monoclinic CdZn4Se2Te3 (space group Cm, #8), Sb_Te defect (site 1 of 3), doped with 8.33% antimony / r²SCAN / a 22.12 Å / lattice parameter b 4.240 Å / unit cell dimension c 6.052 Å / mean distance between the dopant and its 4 nearest neighbours 2.578 Å / relative change in volume per atom -0.210 %
chalcopyrite MgGeP2 / HSE06 / a 5.764 Å / unit cell dimension c 10.61 Å
tetragonal FeCoNi4S8 (space group I-4m2, #119) / r²SCAN / a 6.597 Å / unit cell dimension c 9.329 Å
alpha-PbO (space group P4/nmm, #129) / r2SCAN+D3(BJ) / a 3.992 Å; vs measured: a = 3.97, c = 5 Å (PbO type)
hexagonal V5Si3 (space group P63/mcm, #193), Sb_Si defect, site fraction 1/12 / r²SCAN (remark: doubtful) / a 7.137 Å / unit cell dimension c 4.836 Å / mean distance between the dopant and its 11 nearest neighbours 2.732 Å / relative change in volume per atom 2.162 %
Ba3SiO5 (space group I4/mcm), Cu substituting for Si, 1 in 4 / r²SCAN / a 7.292 Å / unit cell dimension c 11.37 Å / mean distance between the dopant and its 4 nearest neighbours 1.808 Å / relative change in volume per atom 0.643 %
hexagonal Nb3GaC2 (space group P63/mmc, #194), Pb_Ga defect, site fraction 1/8 / r²SCAN / a 3.124 Å / unit cell dimension c 19.14 Å / mean distance between the dopant and its 12 nearest neighbours 3.023 Å / relative change in volume per atom 1.105 %
tetragonal FeAl3Si2 (space group I4cm, #108), Mn_Fe defect, site fraction 1/4 / r²SCAN / a 6.051 Å / unit cell dimension c 9.427 Å / mean distance between the dopant and its 10 nearest neighbours 2.460 Å / relative change in volume per atom 0.633 %
trigonal CoCuIn3 (space group P3m1, #156), Al_In defect (next to 3 Co and 3 Cu), site fraction 1/18 / r²SCAN / a 4.394 Å / unit cell dimension c 5.334 Å / mean distance between the dopant and its 6 nearest neighbours 2.538 Å / relative change in volume per atom -1.327 %
monoclinic NbPt3 (space group P21/m, #11), Mn_Pt defect (site 1 of 4), doped with 8.33% manganese / r²SCAN / a 4.879 Å / lattice parameter b 5.563 Å / unit cell dimension c 9.344 Å / mean distance between the dopant and its 12 nearest neighbours 2.794 Å / relative change in volume per atom -0.200 %
tetragonal LaCr2P2 (space group I4/mmm, #139) / PBEsol / a 3.749 Å / unit cell dimension c 11.64 Å
Mg3Sc9O2 (space group P-3m1), Cd substituting for Mg (site 2 of 2), 1 in 6 / r²SCAN / a 6.380 Å / unit cell dimension c 7.820 Å / mean distance between the dopant and its 12 nearest neighbours 3.185 Å / relative change in volume per atom -0.817 %
trigonal Ga4Al4As5Sb3 (space group P3m1, #156), Sn_Ga defect (site 2 of 4), site fraction 1/12 / r²SCAN / a 4.157 Å / unit cell dimension c 27.30 Å / mean distance between the dopant and its 4 nearest neighbours 2.699 Å / relative change in volume per atom 1.355 %
alpha-CdP2 / r²SCAN / a 9.936 Å / lattice parameter b 5.432 Å / unit cell dimension c 5.200 Å; vs measured: a = 9.9, b = 5.408, c = 5.171 Å (diffraction, on the paper's own axes)
PdCu6 (space group R-3m) / r²SCAN / a 4.077 Å / unit cell dimension c 17.56 Å
rhombohedral K3LaBr6 (space group R-3, #148), Na_K defect (site 1 of 2), site fraction 1/12 / r²SCAN / a 8.229 Å / unit cell dimension c 20.43 Å / mean distance between the dopant and its 6 nearest neighbours 3.079 Å / relative change in volume per atom -2.408 %